BaCl2 in Pnma, -3.6% biaxial strain in the (001) plane | DFT-PBEsol (remark: without LO-TO splitting) | top optical phonon 213 cm⁻¹
NbS2 in P-3m1 | optB88-vdW (remark: without LO-TO splitting) | top optical phonon 383 cm⁻¹ [measured: NbS2 (3-layer polytype, R3m): highest zone-centre phonon 450 cm⁻¹ (Raman spectroscopy)]
Ga3AlB2N6 in Cm | PET-OMAD-S (machine-learned potential) (remark: without LO-TO splitting) | top optical phonon 953 cm⁻¹
InGa3Se2S2 in P3m1 | PBE+D3(BJ) (remark: without LO-TO splitting) | top optical phonon 317 cm⁻¹